DFT (PBEsol) run on MgAgAs-type LuNiSb finished: average volume per atom = 19.6 Å³ per atom [measured: volume 20.04 Å³/atom (diffraction)]
rigid-ion Morse (force field) run on Mg3ZnO4 in P3m1 finished: average volume per atom = 12.0 Å³ per atom
DFT (PBE) run on HfTiZr2Si4O16 in No. 5 finished: average volume per atom = 9.8 Å³ per atom
DFT (PBEsol) run on Li4Ag2BiSb in No. 115 finished: average volume per atom = 18.3 Å³ per atom
PBE+D3(BJ) run on WMoS4 in Pmmn finished: average volume per atom = 17.3 Å³ per atom
PET-OMat-S (machine-learned potential) run on TiNiGe2 in No. 31 finished: average volume per atom = 15.0 Å³ per atom
PET-OMat-S (machine-learned potential) run on Ni in Fm-3m finished: average volume per atom = 10.8 Å³ per atom [measured: volume 10.94 Å³/atom (293 K, diffraction)]
DFT-LDA run on InGaPAs in Pmn21 finished: average volume per atom = 23.4 Å³ per atom
PET-OMat-S (machine-learned potential) run on Cd2Zn8TeS5Se4 in Pm finished: average volume per atom = 23.6 Å³ per atom
DFT (PBE) run on Pb2CGe in R3m finished: average volume per atom = 26.1 Å³ per atom
DFT (PBEsol) run on BiTaO4 in Pmn21 finished: average volume per atom = 14.0 Å³ per atom [measured: BiTaO4 (Pnna): volume 13.72 Å³/atom (diffraction)]
DFT (PBE) run on Ba3SrTaNbO9 in No. 156 finished: average volume per atom = 16.1 Å³ per atom
PET-OMAD-S (machine-learned potential) run on SrPd2As2 in No. 129 finished: average volume per atom = 19.6 Å³ per atom
DFT (PBE) run on Cu3Au-type ScPt3 finished: average volume per atom = 16.0 Å³ per atom [measured: volume 15.45 Å³/atom (diffraction)]
DFT (PBE) run on Hg2ZnTe3 in No. 44 finished: average volume per atom = 34.2 Å³ per atom
PET-OMAD-S (machine-learned potential) run on NbMo2 in No. 164 finished: average volume per atom = 16.0 Å³ per atom